How well do first-principles methods describe Ce3GaN (Pm-3m)?

Lattice constant a
- measured: 4.982 Å (X-ray powder diffraction)
- calculated, GGA-PBEsol: 4.763 Å